Computed values

HSE run on Zn8HgCdSe6Te4 in C2 finished: calculated band gap = 1.47 eV
DD-r²SCANH run on La2AgAuO4 in P-1 finished: calculated smallest direct gap = 3.368 eV
rVV10 run on C30H36Br2N2S4 in P-1 finished: formation energy = -0.12 eV/atom
HSE06+D3 run on C6H2B2Cl2Te4 in P-1, at 2 GPa finished: volume = 18.7 Å³/atom
r²SCAN+rVV10 run on ordered Hg0.5Mg0.5Se in Pmmn finished: density of states within about 0.2 eV of the Fermi level = 0.144 states/eV per atom
r²SCAN run on Cu3Sr2O5 in Immm, biaxial ε∥ = -0.75%, (001) plane finished: longest distance from O to its first shell of neighbours = 2.145 Å, strain normal to the (001) plane = 0.665 %
r²SCAN+D3(BJ) run on C6H2Br2N2O in P212121, external pressure of 1 GPa finished: volume = 13.1 Å³/atom [observed: C6H2Br2N2O (P212121) at ambient pressure: volume = 13.87 Å³/atom (200 K, diffraction)]
GGA-PBEsol run on BiMnO3 in Pm-3m finished: volume = 11.4 Å³/atom
GGA-PBEsol run on BiLaCa2O6 in C2/m finished: electron effective mass = 0.55 m_e
GGA-PBEsol run on ZrSc4N5 in I4/m, fixed Y4ZrN5 cell finished: elastic constant C33 = 150.9 GPa, elastic constant C44 = 139.8 GPa, Poisson's ratio (Hill average) = 0.112, longitudinal speed of sound in a polycrystal = 6.997 km/s, transverse speed of sound in a polycrystal = 4.626 km/s, elastic Debye temperature = 630.5 K
HSE run on AgHF2 in P63/mmc, biaxial ε∥ = +2.4%, (0001) plane finished: lattice constant a = 3.908 Å, lattice constant c = 9.063 Å, density = 4.068 g/cm³, mean distance to the nearest neighbour = 1.480 Å, shortest distance from F to its first shell of neighbours = 1.131 Å, longest distance from F to its first shell of neighbours = 1.131 Å
r²SCAN run on In2Zr6N in P4/mmm, [110] axis strained uniaxially by -1% finished: volume = 20.1 Å³/atom
PET-OMat-S (machine-learned potential) run on Cd3Be2Se5 in Imm2 finished: volume = 24.2 Å³/atom
optB86b-vdW run on InBi3S6 in R3m (remark: doubtful: it includes the strain energy of another functional's geometry) finished: formation energy = -0.53 eV/atom
PET-MAD-S 1.6+D3(BJ) (machine-learned potential) run on BaNaTeF in P4/nmm finished: shear modulus (Hill average) = 18.55 GPa, Young's modulus (Hill average) = 46.97 GPa, elastic constant C11 = 67.06 GPa, elastic constant C12 = 12.16 GPa, elastic constant C13 = 25.69 GPa, elastic constant C33 = 42.19 GPa
mBEEF run on Na3Ag3Bi2 in R-3m (remark: doubtful: the gap is so narrow that the bands may be inverted) finished: hole mass (harmonic mean over directions) = 0.205 m_e
PET-OMat-S (machine-learned potential) run on Al5Ir4Pt in P4/m (remark: without LO-TO splitting) finished: highest zone-center phonon = 358 cm-1
HISS run on Ni4Ca4Si3Ge in R3, biaxial ε∥ = +3%, (0001) plane finished: volume = 19.7 Å³/atom
EAM (force field) run on Ag10AuPt in Cm, [010] axis strained uniaxially by -0.8% finished: energy relative to the unstrained cell = 0.514 meV/atom, uniaxial stress, positive in tension = -1.226 GPa
HSE run on Ta2SnO6 in C2/c, -1% uniaxial strain along [010] finished: lattice constant a = 17.33 Å, lattice constant b = 4.817 Å, lattice constant c = 5.588 Å, density = 8.214 g/cm³, mean distance to the nearest neighbour = 1.928 Å, shortest distance from Ta to its first shell of neighbours = 1.866 Å
LDA run on Al4SiC4 in P63mc, at 4.5 GPa finished: calculated band gap = 1.22 eV [observed: Al4SiC4 (hexagonal wurtzite-type Al4SiC4, P63mc) at ambient pressure: band gap = 2.5 eV (phase modulated spectroscopic ellipsometry)]
HISS run on Co4Fe5Si3 in Imm2 finished: volume = 11.3 Å³/atom
GGA-PBEsol run on Pt2F5 in C2/c finished: volume = 15.0 Å³/atom
HSE run on NbPbCaNaO6 in F-43m, fixed NaSrPbNbO6 cell finished: calculated smallest direct gap = 3.508 eV